Computed values

We ran r2SCAN on orthorhombic InBP2 (space group #26) and found that its average volume per atom is 17.7 Å³ per atom.
When trigonal RuCu3Ni2 (space group #156) is calculated with HSE06 (remark: doubtful), the average volume per atom is 12.3 Å³ per atom.
When tetragonal Ga3BSb4 (space group #115) is calculated with LDA, the average volume per atom is 25.0 Å³ per atom.
When tetragonal CuInSn (space group #129) is calculated with WC, the average volume per atom is 21.6 Å³ per atom.
We ran r²SCAN+D3(BJ) on monoclinic NbOFBr2 (space group #5) and found that its average volume per atom is 23.3 Å³ per atom.
We ran PBEsol on delafossite LaCuO2 (space group R-3m) and found that its average volume per atom is 17.7 Å³ per atom. Experiment gives it a volume of 18.10 Å³/atom (diffraction).
When orthorhombic Au2GeS3 (space group #36) is calculated with r2SCAN, the average volume per atom is 24.8 Å³ per atom.
When rhombohedral Mg2BiN (space group #166) is calculated with r²SCAN+SOC, the average volume per atom is 17.6 Å³ per atom.
We ran AM05 on trigonal Hf6N2O (space group #162) and found that its average volume per atom is 14.8 Å³ per atom.
When triclinic Cd2Zn4SeS5 (space group #1) (+3% uniaxial strain along [001]) is calculated with Stillinger-Weber (force field), the average volume per atom is 22.2 Å³ per atom.
We ran PBEsol on monoclinic Ba2Zn3Al (space group #8) and found that its average volume per atom is 25.5 Å³ per atom.
We ran MACE-MPA-0 (machine-learned potential) on tetragonal TiAu4 (space group #87) (+0.75% uniaxial strain along [100]) and found that its average volume per atom is 17.4 Å³ per atom.
When rhombohedral CsNaLiSb (space group #160) is calculated with r2SCAN, the average volume per atom is 38.7 Å³ per atom.
We ran PBEsol on Al2B3P4N (space group R3m) and found that its average volume per atom is 13.5 Å³ per atom.
We ran r2SCAN on SrBi2O6 (space group P-31m) and found that its average volume per atom is 16.0 Å³ per atom. In the lab, it shows a volume of 15.77 Å³/atom (diffraction).
We ran HISS+SOC on orthorhombic TaNb2C2 (space group #71) and found that its average volume per atom is 12.8 Å³ per atom.